Simulation summary

Q: What does r2SCAN+rVV10 give for CsNiSb3 (P63/mmc)?
A: The average volume per atom is 32.2 Å3/atom.

Task: estimate the HSEsol result for K5NaS3 (Imm2).
Answer: average volume per atom 31.2 Å3/atom

Task: estimate the r2SCAN result for Na3Lu4AuO8 (R-3m).
Answer: average volume per atom 13.7 Å3/atom

Task: estimate the r2SCAN result for Li5RhO4 (C2/m).
Answer: average volume per atom 9.9 Å3/atom

Task: estimate the r2SCAN result for DySI (P21/c).
Answer: average volume per atom 28.4 Å3/atom

Task: estimate the r2SCAN result for intermetallic SrCa2Ag2 (Cmmm).
Answer: average volume per atom 32.5 Å3/atom

Task: estimate the r2SCAN+rVV10 result for PtRh2Te4 (platinum rhodium telluride) (R-3m).
Answer: average volume per atom 23.2 Å3/atom

Task: estimate the r2SCAN+rVV10 result for Cs5At4Cl (Amm2) (no spin).
Answer: average volume per atom 48.3 Å3/atom

Q: What does HSEsol give for Be7Se4S3 (C2)?
A: The average volume per atom is 15.6 Å3/atom.

Q: What does PBE give for Fe2MoO6 (iron molybdenum oxide) (I4122)?
A: The average volume per atom is 39.3 Å3/atom.

Task: estimate the r2SCAN+rVV10 result for RbNi3O6 (rubidium nickel oxide) (C2/m).
Answer: average volume per atom 13.6 Å3/atom

Task: estimate the r2SCAN+U result for Mn2GeO4 (Fd-3m).
Answer: average volume per atom 11.2 Å3/atom

Q: What does r2SCAN+U give for Fe3VO6 (iron vanadium oxide) (C2/m)?
A: The average volume per atom is 11.0 Å3/atom.

Q: What does r2SCAN+D4 give for AgBiS2 (silver bismuth sulfide) (P-31m)?
A: The average volume per atom is 22.2 Å3/atom.
Measurements on AgBiS2 (P-3m1) find a volume of 22.79 Å³/atom (diffraction).

Task: estimate the r2SCAN result for KB2F7 (P21/c).
Answer: average volume per atom 15.1 Å3/atom

Task: estimate the r2SCAN result for Na2C2 (sodium carbide) (P42/mnm).
Answer: average volume per atom 18.6 Å3/atom
When Na2C2 (I41/acd) is measured, the volume is 18.29 Å³/atom (diffraction).

Q: What does PBE give for Ru7B3 (ruthenium boride) (P63mc)?
A: The average volume per atom is 11.5 Å3/atom.
Experimentally, Ru7B3 (P63mc) has a volume of 11.37 Å³/atom (diffraction).

Q: What does r2SCAN give for Mn2Ni3Ge3 (manganese nickel germanide) (P63/mcm)?
A: The average volume per atom is 13.9 Å3/atom.

Q: What does r2SCAN give for Ca2RhIrO6 (calcium rhodium iridium oxide) (C2/m)?
A: The average volume per atom is 11.2 Å3/atom.

Task: estimate the r2SCAN result for intermetallic La2Rh2PbSn3 (Amm2).
Answer: average volume per atom 25.4 Å3/atom

Task: estimate the r2SCAN+rVV10 result for Sb2S3 (Ama2).
Answer: average volume per atom 27.6 Å3/atom
Experiment gives Sb2S3 (Pnma) a volume of 24.36 Å³/atom (diffraction).

Q: What does r2SCAN+rVV10 give for Nb2Br7F3 (C2)?
A: The average volume per atom is 28.6 Å3/atom.

Task: estimate the r2SCAN result for CeNi6Si2 (cerium nickel silicide) (Cmcm).
Answer: average volume per atom 13.8 Å3/atom